Calculations on K₂CuNbS₄ [Fddd, orthorhombic] with r2SCAN+rVV10 yield a theoretical band gap of 2.20 eV.
Calculations on HfNbN2 [P63/mmc] with GGA-PBEsol yield a density of 11.38 g/cm³ and a states at Fermi level of 0.48 per eV per atom.
With r²SCAN, we obtain for HfV₂ [I4₁/amd, tetragonal] an energy of formation of 0.03 eV/atom.
With GGA-PBEsol, we obtain for Th₃PtCd₅ [P-62m, hexagonal] a net moment of 0.00 μB/atom.
With r2SCAN+rVV10, we obtain for BeThN₂ [I-42d, tetragonal] a static permittivity of 38.1.
Calculations on YGaO3 [P63/mmc] with a calculation of effective masses (r2SCAN on HSE06's structure, without spin-orbit coupling) yield a mean hole mass of 1.41 mₑ, a density-of-states mass of the electrons of 0.38 mₑ, an electron mass in the lightest direction of 0.36 mₑ, an electron mass in the heaviest direction of 0.43 mₑ, an electrons' distance to the next band at their edge of 1.23 eV and a density-of-states mass of the holes of 2.08 mₑ.
Calculations on AgSb₅Te₄ [R-3m, rhombohedral] with r2SCAN+rVV10 yield a net moment of 0.00 μB/atom.
With r2SCAN+rVV10, we obtain for Na2HgBi [Fm-3m] a width of the hyperbolic range of photon energy of 0.00 eV, a chroma C* of 2, a lightness L* of 77, a redness a* of 2, a yellowness b* of -2 and a least plasma energy over polarisations of 5.09 eV.
Calculations on TlSnF₃ [P4/nmm, tetragonal] with HSE yield a theoretical band gap of 4.05 eV.
With GGA-PBEsol, we obtain for Zn₃Ga [Pm-3m, cubic] a density of 7.40 g/cm³ and a states at Fermi level of 0.29 per eV per atom.
Calculations on BaBiTe₃ [P4/nmm, tetragonal] with r2SCAN+rVV10 yield a density of 6.75 g/cm³, an energy above competing phases of 54 meV/atom, a cohesive energy of 3.39 eV/atom and a states at Fermi level of 0.35 per eV per atom.
With r²SCAN, we obtain for ZrRu₂C [R-3m, rhombohedral] a density of 9.03 g/cm³, a cohesive energy of 5.85 eV/atom and a states at Fermi level of 0.541 per eV per atom.
Experimentally, Cs2CdCl4 (Ruddlesden-Popper n=1, I4/mmm) has an optical gap of 4.91 eV (nanostructure, 11 nm, diffuse reflectance UV-vis). With HSE, we obtain for K2NiF4-type Cs₂CdCl₄ a theoretical band gap of 4.55 eV.
With GGA-PBEsol, we obtain for TcCoAlSi [F-43m, cubic] an energy of formation of -0.52 eV/atom.
With GGA-PBEsol, we obtain for ordered Na₀.₂Li₀.₈ [R-3m, rhombohedral] a logarithmic mean energy of the phonons that couple of 18.8 meV and a product of λ and the phonons' mean square energy of 168 meV².
Calculations on LiMg3S3Cl [P4/mmm] with time-dependent LDA yield a main peak of electron energy loss by TDDFT of 17.6 eV.
With r2SCAN+rVV10, we obtain for LuThSb₂Te₂ [P4mm, tetragonal] a net moment of 0.00 μB/atom.
Calculations on Sr₂Mg₂CuP₃ [P6₃/mmc, hexagonal] with r²SCAN yield a mean electron mass of 0.51 m_e.
With at 0 K, r2SCAN, we obtain for Zn2TiO4 [P4122] a largest clamped Pockels coefficient r of 0.29 pm/V, a clamped n³r in the best direction of 3.1 pm/V and a largest clamped n³r over the permittivity along the field of 0.15 pm/V.
With r2SCAN with independent particles and r2SCAN's gap, where absorption reaches 1 per μm, we obtain for LiVO3 [R3c] (gap: own, wavelength: 589, thickness: 500) (remark: by direct transitions alone, 0.29 eV above the indirect gap) a photon energy at which absorption reaches 1 per μm of 3.00 eV.
Calculations on SrAu₃Ge [P4mm, tetragonal] with GGA-PBE yield a density of 10.91 g/cm³, an energy above competing phases of 19 meV/atom, a cohesive energy of 3.40 eV/atom and a states at Fermi level of 0.44 per eV per atom.
Calculations on SnIr₂Se₂S [Pm, monoclinic] with r2SCAN+rVV10 yield an energy of formation of -0.46 eV/atom.
With r²SCAN, we obtain for CaPbHgO₄ [P2/m, monoclinic] a net moment of 0.00 μB/atom.
Calculations on Ca2C [Pnma] with r²SCAN yield a volume of 19.1 Å³/atom.
Calculations on Na₂AuSb [P6₃/mmc, hexagonal] with r2SCAN+rVV10 yield a density of 6.23 g/cm³, an energy above competing phases of 40 meV/atom, a cohesive energy of 2.69 eV/atom and a states at Fermi level of 0.05 per eV per atom.
With r2SCAN, from the optical spectrum, we obtain for Ta₅Mo₂ [I4/mmm, tetragonal] a plasma energy of the free electrons of 7.11 eV.
With r²SCAN, we obtain for ThCuSi [P6₃/mmc, hexagonal] a volume of 20.2 Å³/atom.
With r²SCAN, we obtain for SrHgSn₂O₆ [Pmn2₁, orthorhombic] a density of 8.00 g/cm³, an energy above competing phases of 50 meV/atom and a cohesive energy of 4.41 eV/atom.
In experiments on KSbF4 (Pmmn), the volume is 17.79 Å³/atom (diffraction). With r2SCAN+rVV10, we obtain for KSbF₄ [P4/nmm, tetragonal] a volume of 17.6 Å³/atom.
With r²SCAN, we obtain for CsTl₇ [R-3m, rhombohedral] an energy of formation of -0.02 eV/atom.
Measurements on PrPt (Cmcm) find a formation enthalpy of -206.9 kJ/mol (298 K, high temperature calorimetry). Calculations on PrPt [Cmcm, orthorhombic] with r2SCAN+rVV10 yield an energy of formation of -1.17 eV/atom.
With r2SCAN+rVV10, we obtain for MgBeCl₄ [Cmcm, orthorhombic] a volume of 20.4 Å³/atom.